Computed values

We ran GFN1-xTB (tight binding) on hexagonal SZr [P6<sub>3</sub>/mmc] and found that its volume is 19.9 Å³/atom. When SZr (P4/nmm) is measured, the volume is 19.88 Å³/atom (diffraction).